Calculated properties

Calculations on rocksalt RbI in Fm-3m with GGA-PBE yield a calculated band-gap energy of 3.78 eV. Measurements on it find a band gap of 6.1 eV (rocksalt). Calculations on Na3I2Cl in P-3m1 with HSE06 yield a calculated band-gap energy of 4.44 eV. Calculations on In2Ca3Te4 in R-3m with r²SCAN yield a calculated band-gap energy of 0.42 eV. Calculations on HgAgBr3 in Cc with HSE06 yield a calculated band-gap energy of 2.51 eV. With HSE06, we obtain for KAuO in I4/mmm a calculated band-gap energy of 2.77 eV. Calculations on BeSrGeO4 in Cc with HSE06 yield a calculated band-gap energy of 5.85 eV. With G0W0 with spin-orbit coupling, we obtain for Bi2RbF7 in Cmmm a calculated band-gap energy of 5.54 eV. With HSE06, we obtain for Sr2MgZnSi2 in Pmc21 a calculated band-gap energy of 0.00 eV. Calculations on RbInH2 in I41/amd with GW (G0W0@r²SCAN) yield a calculated band-gap energy of 1.38 eV. Calculations on Sb2O3 in P21 with HSE06 yield a calculated band-gap energy of 3.81 eV. Measurements on Sb2O3 (phase not stated) find a band gap of 4.2 eV. With r²SCAN+rVV10, we obtain for InCuRb2Cl6 in Fm-3m a calculated band-gap energy of 0.09 eV. Calculations on LiClO4·H2O in C2 with r²SCAN+rVV10 yield a calculated band-gap energy of 6.59 eV. With HSE06, we obtain for Rh2CdSe4 in Fd-3m a calculated band-gap energy of 1.29 eV. With GGA-PBE, we obtain for Ni2WNbB2 in P21/m a calculated band-gap energy of 0.00 eV. Calculations on VBaO3 in P63/mmc with GGA-PBE yield a calculated band-gap energy of 0.00 eV. Calculations on Ce3Sc4CuZn2 in P4/mmm with GGA-PBE yield a calculated band-gap energy of 0.00 eV. Calculations on HfAg3NaTe4 in P-43m with HSE06 yield a calculated band-gap energy of 2.48 eV. Calculations on CsLuCdTe3 in Cmcm with HSE06 yield a calculated band-gap energy of 2.19 eV. With r²SCAN+U, we obtain for ScMn2LiO4 in Cmmm a calculated band-gap energy of 3.04 eV. Calculations on GaAgSiTe4 in I-4 with HSE06 yield a calculated band-gap energy of 1.97 eV. Calculations on BaZnGeO4 in P63 with HSE06 yield a calculated band-gap energy of 4.81 eV. Calculations on TaAgO3 in Pnma with HSE06 yield a calculated band-gap energy of 3.43 eV. Calculations on CdHgSrF6 in P-6 with r²SCAN yield a calculated band-gap energy of 3.26 eV. With GGA-PBE, we obtain for W2MnO7 in R-3 a calculated band-gap energy of 1.74 eV. With HSE06, we obtain for Cd2Ba3Sb4 in C2/m a calculated band-gap energy of 0.00 eV. Calculations on SnGa2BaSe6 in P1 with r²SCAN+rVV10 yield a calculated band-gap energy of 2.06 eV. Measurements on SnGa2BaSe6 (trigonal, R3) find a band gap of 1.95 eV. Calculations on BiSrBaSbO6 in F-43m with HSE06 yield a calculated band-gap energy of 2.75 eV. With HSE06, we obtain for TiBa2PoO6 in R3 a calculated band-gap energy of 3.45 eV. With HSE06, we obtain for S3O4Br6 in C2 a calculated band-gap energy of 3.31 eV. With HSE06, we obtain for LiZnVO4 in Cmcm a calculated band-gap energy of 4.49 eV. With HSE06, we obtain for K3As7 in P-3 a calculated band-gap energy of 2.35 eV. Calculations on GaBa2SbO6 in Fm-3m with an optimally tuned hybrid with spin-orbit coupling yield a calculated band-gap energy of 2.70 eV.